Li2MgSi (space group F-43m, no. 216) by r2SCAN meta-GGA -> atomic volume 16.1 Å3/atom
cubic sodium magnesium trifluoride by r²SCAN+rVV10 -> atomic volume 11.6 Å3/atom [measured: NaMgF3 (Pnma): volume 11.17 Å³/atom (125 K, diffraction)]
NaAuSe (space group Cmme, no. 67) by r²SCAN+rVV10 -> atomic volume 25.5 Å3/atom
LiTiPt2 (space group I4/mmm, no. 139) by r2SCAN meta-GGA -> atomic volume 14.2 Å3/atom